Calculations on monoclinic MnV2O6 (manganese metavanadate) in C2/m (at 4 GPa) with MACE-MPA-0 (machine-learned potential) yield a volume per atom of 11.4 Å³/atom.
With GGA-PBE, we obtain for B2 iron monoaluminide (under biaxial strain of -0.8% in the (001) plane) a volume per atom of 11.8 Å³/atom. In experiments on unstrained FeAl (Pm-3m), the volume is 12.32 Å³/atom (diffraction).
With GGA-PBE, we obtain for monoclinic zirconium lead silicide (Zr2PbSi3) in C2/m a volume per atom of 19.0 Å³/atom.
Calculations on portlandite (CaH2O2) (under biaxial strain of +1.5% in the (0001) plane) with r²SCAN+D4 yield a volume per atom of 10.8 Å³/atom. Measurements on unstrained CaH2O2 (P-3m1) find a volume of 10.97 Å³/atom (298 K, diffraction).
Calculations on LaYLu2O6 in Pm (-1% uniaxial strain along [100]) with revTPSS yield a volume per atom of 13.2 Å³/atom.
Calculations on orthorhombic intermetallic NbTa in Cmmm with MACE-MPA-0 (machine-learned potential) yield a volume per atom of 18.3 Å³/atom.
Calculations on trigonal Zn2NCl in P3m1 with PBE+D3(BJ) yield a volume per atom of 16.6 Å³/atom.
Calculations on rhombohedral Ba2PCl in R-3m with r²SCAN yield a volume per atom of 35.7 Å³/atom. Experimentally, it has a volume of 35.15 Å³/atom (diffraction).
Calculations on Ta2NbN3 in P-62m (at 2 GPa) with PET-MAD-S 1.6 (machine-learned potential) yield a volume per atom of 11.3 Å³/atom.
Calculations on orthorhombic GaInAsSb in Pmm2 with PET-MAD-S 1.6 (machine-learned potential) yield a volume per atom of 28.6 Å³/atom.
With GGA-PBEsol, we obtain for tetragonal potassium bismuth titanium oxide (KBiTi2O6) in I-42m a volume per atom of 11.6 Å³/atom.
With SevenNet-0 (machine-learned potential), we obtain for rhombohedral Ag2ClBr in R-3m a volume per atom of 23.7 Å³/atom.